Computed values

Within HSE06@PBE, NaTa3O8 (Pmmn) (+1.2% uniaxial strain along [010]) is found to have a calculated band gap of 5.07 eV.

PtNi<sub>3</sub>Ge<sub>2</sub>Si<sub>2</sub> (Pm, No. 6) (+1% isotropic strain within the (100) plane) was studied in DFT-PBE, where its calculated band gap equals 0.00 eV.

GaB3N2As2 (Pmm2) (at 8 GPa) was studied in HSEsol, where its calculated band gap equals 0.72 eV.

Within r2SCAN+rVV10, Sn<sub>2</sub>Ge<sub>2</sub>SSe<sub>3</sub> (Pm, No. 6) (+3% isotropic strain within the (001) plane) is found to have a calculated band gap of 1.18 eV.

Rb<sub>2</sub>PdF<sub>6</sub> (Fm-3m, No. 225) was studied in PBEsol+SOC, where its calculated band gap equals 2.16 eV.

Within DFT-PBEsol, SnCuSi<sub>2</sub>O<sub>6</sub> (C2/c, No. 15) (remark: doubtful: the gap is so narrow that the bands may be crossed or inverted) is found to have a calculated band gap of 0.07 eV.

Within HSE06@PBE, tetragonal rutile stannic oxide ([100]–[001] shear strain: +1.5%) is found to have a calculated band gap of 2.38 eV. In experiments on unstrained SnO2 (rutile, P42/mnm), the band gap is 3.8 eV (powder, UV-vis-NIR diffuse reflectance).

aluminium tantalate (AlTaO<sub>4</sub>) (Cmmm, No. 65) was studied in GW (G0W0 from PBEsol), where its calculated band gap equals 3.56 eV.

Within HSE06@PBE, Hf<sub>3</sub>Si<sub>3</sub>N<sub>8</sub> (Imm2, No. 44) is found to have a calculated band gap of 2.67 eV.

Within DFT-HSE06, a two-dimensional (2D) nanosheet of GaSb<sub>3</sub>Te<sub>6</sub> (remark: doubtful: the step to a band edge, which was taken from another method's bands, may not hold here) is found to have a calculated band gap of 0.33 eV.

Within HSE06@PBE, lead monoxide (PbO) (Pmn2<sub>1</sub>, No. 31) (+1.5% biaxial strain parallel to (010), zero out-of-plane strain) is found to have a calculated band gap of 2.64 eV. Experiment gives unstrained PbO (litharge (α, tetragonal), P4/nmm) a band gap of 1.9 eV.

Ge<sub>3</sub>Si<sub>3</sub>N<sub>8</sub> (C2, No. 5) (+3% biaxial strain parallel to (001), zero out-of-plane strain) was studied in HSE06@PBE, where its calculated band gap equals 3.75 eV.

Within DFT (LDA), WSnSe<sub>4</sub> (P-6m2, No. 187) (-1.2% isotropic strain within the (0001) plane) is found to have a calculated band gap of 0.00 eV.

CuAlGeSe<sub>4</sub> (I-4, No. 82) (+2% isotropic strain within the (100) plane) was studied in rev-vdW-DF2, where its calculated band gap equals 0.86 eV. Experiment gives unstrained CuAlGeSe4 (tetragonal) a band gap of 2.25 eV.

Au<sub>5</sub>Ag<sub>2</sub> (R-3m, No. 166) was studied in DFT-PBE, where its calculated band gap equals 0.00 eV.

Within DFT-HSE06, BaAl<sub>2</sub>HfO<sub>6</sub> (P4/mmm, No. 123) is found to have a calculated band gap of 3.45 eV.

Within DFT-PBE, ScB<sub>3</sub>O<sub>6</sub> (C2, No. 5) is found to have a calculated band gap of 4.23 eV.

Within HSE06@PBE, matlockite-type BaFCl (P4/nmm) (at 1 GPa) is found to have a calculated band gap of 6.84 eV.

LSAO (SrLaAlO<sub>4</sub>) (I4mm, No. 107) was studied in DFT (LDA), where its calculated band gap equals 2.98 eV.

Within RPBE, a two-dimensional (2D) nanosheet of Bi<sub>3</sub>SbSe<sub>2</sub>Te<sub>4</sub> (in-plane ε<sub>xx</sub> = ε<sub>yy</sub> = +1.5%) is found to have a calculated band gap of 0.91 eV.

A sheet of CdBr2 (+1.5% biaxial strain in its plane) was studied in DFT-HSE06, where its calculated band gap equals 4.15 eV.

theta-aluminium oxide (C2/m, No. 12) was studied in DFT (LDA), where its calculated band gap equals 4.38 eV. In experiments on it, the band gap is 7.4 eV (θ).

YAl3O6 (C2/m) (+1.5% biaxial strain in the (001) plane) was studied in DFT-r2SCAN, where its calculated band gap equals 4.87 eV.

CdZnO<sub>2</sub> (P3m1, No. 156) was studied in DFT-HSE06, where its calculated band gap equals 0.98 eV.

CuCo<sub>2</sub>CrO<sub>4</sub> (C2/m, No. 12) (-0.5% isotropic strain within the (001) plane) was studied in DFT-PBEsol, where its calculated band gap equals 0.00 eV.

Pb3Hf2O7 (I4/mmm) was studied in DFT-PBE, where its calculated band gap equals 2.12 eV.

Within HSE06@PBE, GeSi<sub>7</sub>C<sub>8</sub> (P3m1, No. 156) is found to have a calculated band gap of 2.91 eV.

Co4GeSi3 (R3) (+1.5% shear strain between [0001] and [11-20]) was studied in DFT-PBEsol, where its calculated band gap equals 0.00 eV.

Within DFT-PBEsol, Cd<sub>3</sub>Se<sub>2</sub>Te (Cmc2<sub>1</sub>, No. 36) is found to have a calculated band gap of 0.57 eV.

Sn<sub>6</sub>Ge<sub>3</sub>Si (R3m, No. 160) (+1.6% isotropic strain within the (0001) plane) was studied in rSCAN, where its calculated band gap equals 0.00 eV.

Within GW (G0W0 from PBE), vacancy-ordered double perovskite Cs2SnCl6 (Fm-3m) is found to have a calculated band gap of 5.15 eV. Experimentally, it has a band gap of 3.9 eV (vacancy-ordered double perovskite).

PtPd2Ni3Si3 (Amm2) (+0.8% biaxial strain in the (010) plane) was studied in DFT-PBE, where its calculated band gap equals 0.00 eV.